{"compound": "manganese orthosilicate", "space_group": "R-3", "method": "DFT (r2SCAN)", "largest site-resolved magnetic moment [μB]": 3.96, "volume magnetization μ_0M [T]": 0.00, "E(lowest non-FM order) − E(FM) [meV per magnetic atom]": -114, "experimental value": "Mn2SiO4 (orthorhombic, Pnma): ordered moment = 5 μB (for Mn, 4.2 K)"}
{"compound": "Co13 Mo16 Si19 (001) surface", "space_group": "Amm2", "system": "spin polarization neglected", "method": "DFT (r2SCAN)", "specific surface energy [J/m^2]": 2.5}
{"compound": "Sn1 Ti2 Zn3", "space_group": "Pmc2_1", "method": "DFT (r2SCAN)", "E_f [eV per atom]": -0.3}
{"compound": "Be1 Cu1 O2", "space_group": "P-4m2", "method": "a study of an altermagnet's splitting in HSE06 (with r2SCAN+U's k-mesh correction)", "remark": "from a coarse k-mesh", "HSE06-calculated average altermagnetic (AM) splitting of opposite-spin bands [eV]": 0.387}
{"compound": "Sc2Fe", "space_group": "P-1", "method": "DFT (r2SCAN)", "V/N [Å³ per atom]": 20}
{"compound": "Ba1 Ga2 Ge1 Te5", "space_group": "I4/mmm", "method": "DFT (r2SCAN)", "E_f [eV per atom]": -0.4}
{"compound": "Fe4 Ir1 Sn3 Ta2 Ti1", "space_group": "I-4m2", "system": "double counting: fixed, bands: r2scan, kelvin: 600", "method": "r2SCAN+DMFT at 600 K with a fixed double counting", "magnetic-ion contribution to the states at the poorer edge of the DMFT gap (0 if there is no gap or a wide band sets it) [%]": 0.00}
{"compound": "Ca4 O7 V3", "space_group": "R-3", "method": "hybrid DFT (HSE06)", "V/N [Å³ per atom]": 12}
{"compound": "Mg3MoO6", "space_group": "R3", "method": "DFT (r2SCAN)", "bulk modulus B [GPa]": 150}
{"compound": "Ba4CoFeN4", "space_group": "Cm", "method": "hybrid DFT (HSE06)", "remark": "the magnetic order is undecided", "total magnetic moment per atom [Bohr magnetons per atom]": 0.0}
{"compound": "manganese ferrite (023) surface", "space_group": "Cmcm", "method": "r2SCAN+U", "specific surface energy [J/m^2]": 1.1}
{"compound": "Al2HfSe5", "space_group": "P21/m", "method": "r2SCAN+rVV10", "ρ [g/cc]": 5.43, "decomposition energy ΔE_d (compound minus competing phases) [meV per atom]": 24, "cohesive energy (E_coh) [eV per atom]": 4.64}
{"compound": "B2 MnRh", "method": "r2SCAN+rVV10", "ρ [g/cc]": 9.57, "decomposition energy ΔE_d (compound minus competing phases) [meV per atom]": -90, "cohesive energy (E_coh) [eV per atom]": 5.04, "Fermi-level density of states [per eV per atom]": 0.74}
{"compound": "In1 O3 V1", "space_group": "R3c", "method": "r2SCAN+U", "V/N [Å³ per atom]": 11}
{"compound": "Fe1 Ge3 Pd2", "space_group": "Pnma", "method": "DFT-PBEsol", "total magnetic moment per atom [Bohr magnetons per atom]": 0.0}
{"compound": "CrNiC", "space_group": "Pbcm", "method": "DFT (r2SCAN)", "theoretical band-gap energy [eV]": 0.0}
{"compound": "Hf1 Mg4 Pd15", "space_group": "P4/mmm", "method": "DFT (r2SCAN)", "V/N [Å³ per atom]": 15}
{"compound": "lanthanum dititanate (010) surface", "space_group": "Cmc2_1", "method": "DFT (r2SCAN)", "E_vac − E_VBM [eV]": 6.8}
{"compound": "Co1 Si1 Te4", "space_group": "P2/c", "method": "r2SCAN+rVV10", "ρ [g/cc]": 6.78, "decomposition energy ΔE_d (compound minus competing phases) [meV per atom]": 84, "cohesive energy (E_coh) [eV per atom]": 3.39, "Fermi-level density of states [per eV per atom]": 0.52}
{"compound": "Br1 I1 Zr1", "space_group": "P31m", "method": "DFT (r2SCAN)", "E_f [eV per atom]": -1.2}
{"compound": "Al2SiO5", "space_group": "Cmc21", "method": "hybrid DFT (HSE06)", "theoretical min. direct gap [eV]": 6.13, "experimental value": "Al2SiO5 (Pnma): band gap = 9.1 eV (single crystal, XPS valence edge plus core-level electron energy loss onset)"}
{"compound": "AlGe4", "space_group": "Cmmm", "method": "DFT (r2SCAN)", "V/N [Å³ per atom]": 22}
{"compound": "O6 Ru1 Zr2", "space_group": "P2_1/c", "method": "DFT (r2SCAN)", "E_f [eV per atom]": -2.8}
{"compound": "zinc-blende titanium nitride", "method": "DFT (r2SCAN)", "total magnetic moment per atom [Bohr magnetons per atom]": 0.0}
{"compound": "Co3 Cu5", "space_group": "R-3m", "method": "DFT-PBEsol", "G [GPa]": 80, "E [GPa]": 210}
{"compound": "Li24 O29 Zr6", "space_group": "Cm", "method": "hybrid DFT (HSE06)", "theoretical min. direct gap [eV]": 4.48}
{"compound": "Al2 Fe2 Mn1 Ni1", "space_group": "Amm2", "method": "DFT-PBEsol", "total magnetic moment per atom [Bohr magnetons per atom]": 0.6}
{"compound": "TaFeAl2", "space_group": "Cmcm", "method": "DFT (r2SCAN)", "V/N [Å³ per atom]": 15}
{"compound": "Mn2BiSb", "space_group": "Pnma", "method": "DFT (r2SCAN)", "ρ [g/cc]": 7.96, "decomposition energy ΔE_d (compound minus competing phases) [meV per atom]": 4, "cohesive energy (E_coh) [eV per atom]": 2.96, "Fermi-level density of states [per eV per atom]": 0.42}
{"compound": "Ba1 Li2 Mn4 N4", "space_group": "I4/mmm", "method": "DFT (r2SCAN)", "bulk modulus B [GPa]": 95}
{"compound": "Mn1 Na1 O4 V1 (110) surface", "space_group": "Pnma", "method": "r2SCAN+U+rVV10", "specific surface energy [J/m^2]": 0.8}
{"compound": "Mg1 O5 Ru2", "space_group": "Pmn2_1", "method": "DFT (r2SCAN)", "V/N [Å³ per atom]": 10}